formula & space group & case & functional & remark & result & experiment \\
\hline
hexagonal Ti₃VC₂ & No. 194 & - & HSE06 hybrid DFT & doubtful: the cells may differ in a second way, such as a distortion that only some of them made, so their differences needn't come from the stated change & average DOS within approximately ±0.4 eV of the Fermi level 0.492 states/eV per atom & - \\
Nb3Ir & Pm-3n & Lu substituting for Nb, 2.08% Lu & GGA-PBEsol & - & average DOS within approximately ±0.4 eV of the Fermi level 0.723 states/eV per atom & - \\
La2ZnIrO6 & P21/c & (010) surface, 11.5 Å film & PET-OMat-S (machine-learned potential) & - & surface energy σ 1.10 J/m² & - \\
tetragonal Cd₂PbGeP₄ & No. 82 & - & DFT-LDA & - & compression modulus 71 GPa & - \\
RbLiHgF6 & P312 & neutral F interstitial, 27-atom cell, from the pure elements & GGA-PBEsol & - & E_f -0.17 eV & - \\
monoclinic BaW₂O₆ & No. 12 & Mn dopant on a W site (Mn(W)), 1-in-8 replacement & r2SCAN meta-GGA & - & energy of substitution -0.45 eV & - \\
tetragonal CaSc₂In₉ & No. 123 & neutral H interstitial (Hᵢ), supercell size: 24 atoms & MS-PBEl & - & average DOS within approximately ±0.4 eV of the Fermi level 0.437 states/eV per atom & - \\
tetragonal Rh₈Pt(100) & No. 139 & film thickness 8.1 Å & HSE06 hybrid DFT & - & work function Φ 4.26 eV & - \\
LaPd2Sb2 & P4/nmm & (100) surface, 4.6 Å film & GGA-PBEsol & - & average DOS within approximately ±0.2 eV of the Fermi level 0.558 states/eV per atom & - \\
Mn4Pd5Ag & P4/mmm & Fe substituting for Mn (next to 1 Ag, 5 Mn and 8 Pd), 25% Fe & GGA-PBEsol & not the ground state & average DOS within approximately ±0.4 eV of the Fermi level 0.635 states/eV per atom; spin polarization near E_F -46.54 %; total magnetization of the cell 16.56 μ_B; maximum site-projected spin moment 3.894 μ_B & - \\
cubic Al(001) & No. 213 & film thickness 5.2 Å & mBEEF & - & average DOS within approximately ±0.2 eV of the Fermi level 0.342 states/eV per atom & - \\
GdPdBi & F-43m & - & GGA-PBEsol & doubtful: the gap is so narrow that the bands may be crossed or inverted & calculated energy gap 0.06 eV & band gap = 0.08 eV (polycrystal, Arrhenius slope of high-temperature resistivity) \\
monoclinic Mg₄NiO₅(100) & No. 12 & film thickness 8.6 Å & PBEsol+DMFT & - & calculated energy gap 1.31 eV & - \\
rhombohedral BaPd₂Al & No. 166 & neutral antisite Pd on the Al sublattice (Pd(Al)), supercell size: 52 atoms & GGA-PBEsol & - & average DOS within approximately ±0.4 eV of the Fermi level 0.450 states/eV per atom & - \\
hexagonal Mg₃YCu₃(0001) & No. 176 & film thickness 6.5 Å & DFT-LDA & doubtful: it includes the strain energy of another functional's geometry & surface energy σ 1.37 J/m² & - \\
orthorhombic SrZrO₃ & No. 26 & - & GGA-PBEsol & - & E_f -3.40 eV atom⁻¹ & SrZrO3 (Pnma): formation enthalpy = -1767.3 kJ/mol, or -3.6634 eV/atom (298 K) \\